crystal; symmetry; case; expt.; theory; result
double perovskite Ba2FeMoO6; Fm-3m; -0.8% biaxial strain in the (110) plane; Ba2FeMoO6 (Fm-3m): ordered moment = 4.1 μB (for Fe, give or take 0.1, at 10 K, by neutron diffraction, on a powder); r2SCAN meta-GGA; "density of states N(E) averaged over approximately EF ± 0.2 eV 0.178 states/eV per atom; spin polarization ratio near the Fermi energy -100 %; largest on-site spin moment 3.889 Bohr magnetons; ΔE vs. the undeformed cell 1.846 meV/atom; average in-plane stress (tensile positive) -2.552 GPa"
orthorhombic Hf2PdN; Cmcm, orthorhombic; -; -; r2SCAN meta-GGA; atomic volume 14.9 A^3/atom
GdZnAsO; P4/nmm; -; -; LDA+U+SOC; total magnetic moment per atom 1.74 μB/atom
triclinic C16H22N2O4S; P1, triclinic; -; -; HLE17; calculated smallest valence-to-conduction band gap at the same k-point 2.059 eV